First-principles data

Q: What does HSE06 hybrid DFT give for tetragonal HfZnZr<sub>4</sub> in P4/mmm?
A: The calculated VBM–CBM gap is 0.00 eV.

Q: What does r2SCAN meta-GGA give for tetragonal Al<sub>4</sub>As<sub>3</sub>Sb in P-4m2?
A: The calculated VBM–CBM gap is 1.37 eV.

Q: What does HISS+SOC give for orthorhombic GePtSiTi<sub>2</sub> in Cmmm?
A: The calculated VBM–CBM gap is 0.00 eV.

Q: What does OFR2 give for orthorhombic PdSn<sub>4</sub> in Ccce (+2% biaxial strain parallel to (001))?
A: The calculated VBM–CBM gap is 0.00 eV.

Q: What does GGA-PBEsol give for orthorhombic Hf<sub>3</sub>NbO<sub>8</sub> in Cmmm (-2% uniaxial deformation along [001]) (remark: doubtful: a missing or small moment may come from starting with too little spin, or none)?
A: The calculated VBM–CBM gap is 0.00 eV.

Q: What does rVV10 give for monoclinic C<sub>5</sub>H<sub>4</sub>Br<sub>2</sub>OS<sub>2</sub> in C2/c (under 1 GPa)?
A: The calculated VBM–CBM gap is 2.14 eV.

Q: What does HSE06 hybrid DFT give for tetragonal Al<sub>3</sub>As<sub>2</sub>CuS<sub>2</sub> in P-4m2 (lattice parameters set to CuAl<sub>3</sub>As<sub>2</sub>Se<sub>2</sub> values)?
A: The calculated VBM–CBM gap is 1.99 eV.

Q: What does HSE06+D3 give for fcc argon in Fm-3m (under 6 GPa)?
A: The calculated VBM–CBM gap is 11.08 eV.
Experimentally, Ar (Fm-3m) at ambient pressure has a band gap of 14.2 eV (exciton series limit in absorption and reflection).

Q: What does HSE06 hybrid DFT give for TaCu5 in P-62m?
A: The calculated VBM–CBM gap is 0.00 eV.

Task: estimate the BLYP result for orthorhombic BaO<sub>6</sub>PbTi<sub>2</sub> in Amm2 (+1.6% uniaxial deformation along [010]).
Answer: calculated VBM–CBM gap 2.71 eV

Q: What does r2SCAN meta-GGA give for tetragonal AlCoIr<sub>6</sub> in P4/mmm (lattice parameters set to CoCu<sub>6</sub>Al values)?
A: The calculated VBM–CBM gap is 0.00 eV.

Q: What does DD-PBE0 give for trigonal Ag<sub>2</sub>SeSrTe in P3m1 (+1.5% biaxial strain parallel to (10-10))?
A: The calculated VBM–CBM gap is 1.03 eV.

Task: estimate the WC result for tetragonal CoGe<sub>2</sub>Ni<sub>2</sub>Ti in P4mm.
Answer: calculated VBM–CBM gap 0.00 eV

Q: What does optB88-vdW give for monoclinic C<sub>5</sub>H<sub>13</sub>Cl<sub>3</sub>N<sub>2</sub>Zn in P2<sub>1</sub> (under 2 GPa)?
A: The calculated VBM–CBM gap is 5.58 eV.

Q: What does GGA-PBEsol give for Zn4SeTe2S in Cm (+1.6% uniaxial strain along [001])?
A: The calculated VBM–CBM gap is 0.79 eV.

Task: estimate the DFT-LDA result for trigonal Al<sub>3</sub>AsInSb<sub>3</sub> in P3m1 (lattice parameters set to GaAl<sub>3</sub>AsSb<sub>3</sub> values).
Answer: calculated VBM–CBM gap 0.32 eV

Q: What does HSE06 hybrid DFT give for orthorhombic CoCuS<sub>4</sub>Sn in Imma?
A: The calculated VBM–CBM gap is 1.40 eV.

Task: estimate the HSE03 result for trigonal Al<sub>5</sub>InP<sub>3</sub>Sb<sub>3</sub> in P3m1.
Answer: calculated VBM–CBM gap 0.16 eV

Q: What does TM give for monoclinic CoMo<sub>2</sub>Si<sub>2</sub> in C2/m (lattice parameters set to CoTi<sub>2</sub>Si<sub>2</sub> values)?
A: The calculated VBM–CBM gap is 0.00 eV.

Task: estimate the HSE06 hybrid DFT result for trigonal silver gallium sulfide (AgGaS<sub>2</sub>) in P3m1.
Answer: calculated VBM–CBM gap 1.79 eV
In the lab, AgGaS2 (phase not stated) shows a band gap of 2.7 eV (single crystal, approximate).

Q: What does r2SCAN+D3(BJ) give for monoclinic Pt<sub>3</sub>Se<sub>7</sub>TeTi in Cm (+1.6% biaxial strain parallel to (001))?
A: The calculated VBM–CBM gap is 0.00 eV.

Q: What does GGA-PBEsol give for monoclinic CdPb<sub>3</sub>SeTe<sub>3</sub> in Cm (+3% biaxial strain parallel to (001))?
A: The calculated VBM–CBM gap is 0.50 eV.

Q: What does rev-vdW-DF2 give for trigonal Pt<sub>5</sub>S<sub>8</sub>Se<sub>2</sub> in P-3m1 (under 2 GPa)?
A: The calculated VBM–CBM gap is 0.00 eV.

Q: What does evGW0@r2SCAN give for tetragonal CdPb<sub>4</sub>S<sub>3</sub>Se<sub>2</sub> in I4/mmm (uniaxial ε_[001] = +2.4%, ε<sub>⊥</sub> = 0)?
A: The calculated VBM–CBM gap is 0.99 eV.